| formula | space group | functional | result | experimental value |
|---|---|---|---|---|
| tetragonal barium zinc antimonide BaZnSb$_{2}$ | P4/nmm | r2SCAN | lattice constant a 4.470 Å; unit-cell edge length c 12.18 Å; ρ$_{calc}$ 6.091 g cm⁻³; average nearest-neighbor distance 3.057 Å | BaZnSb2 (SrZnBi2 type, I4/mmm): density 6.12 g/cm³ (single crystal, X-ray density, X-ray diffraction) |
| tetragonal Mn-Pd compound MnPd | P4/mmm | PBEsol | lattice constant a 2.773 Å; unit-cell edge length c 3.627 Å; ρ$_{calc}$ 9.609 g cm⁻³; average nearest-neighbor distance 2.671 Å | a = 2.877, c = 3.585 Å (diffraction) |
| triclinic AgAs$_{2}$CuO$_{4}$ | P1 | r2SCAN | lattice constant a 4.564 Å; unit-cell parameter b 5.030 Å; unit-cell edge length c 6.623 Å; ρ$_{calc}$ 5.006 g cm⁻³; average nearest-neighbor distance 1.848 Å | - |
| trigonal O$_{6}$RaSb$_{2}$ | P$\bar{3}$1m | HSE06 | lattice constant a 5.335 Å; unit-cell edge length c 5.981 Å; ρ$_{calc}$ 6.370 g cm⁻³; average nearest-neighbor distance 2.083 Å | - |